hybrid DFT (HSE06) predicts that Cu₂AlBS₄ (space group I-4, No. 82) has a calculated band gap of 2.98 eV.
DFT (r2SCAN) gives Li₂Ni₇Si₃ (space group I4/mmm, No. 139) a net magnetic moment of 0.05 μB per atom.
r2SCAN0 gives calcite-type gallium borate a volume of 8.4 Å³ per atom. As measured, it has a volume of 8.53 Å³/atom (100 K, diffraction).
DFT (r2SCAN) predicts that CaVO₃ (space group C2/c, No. 15) has a density of 3.55 g/cm³, an energy above competing phases of 133 meV/atom and a cohesive energy of 5.95 eV/atom. Experimentally, CaVO3 (perovskite type, Pnma) has a density of 4.291 g/cm³ (X-ray cell volume).
DFT (r2SCAN) predicts that Li₅CoNi₂Si₄ (space group P-3m1, No. 164) has a density of 3.91 g/cm³, an energy above competing phases of 70 meV/atom, a cohesive energy of 3.71 eV/atom and a states at Fermi level of 0.29 per eV per atom.
r2SCAN+D4 gives NH₄P (space group P2₁/c, No. 14) a lattice energy of 55.5 kJ/mol and a lattice energy without the dispersion term of 38.0 kJ/mol.
DFT (r2SCAN) predicts that Na₃B₅O₉ (space group C2, No. 5) has a volume of 11.3 Å³ per atom.
r2SCAN+rVV10 gives CuMnSeI (space group P3m1, No. 156) a net magnetic moment of 0.00 μB per atom.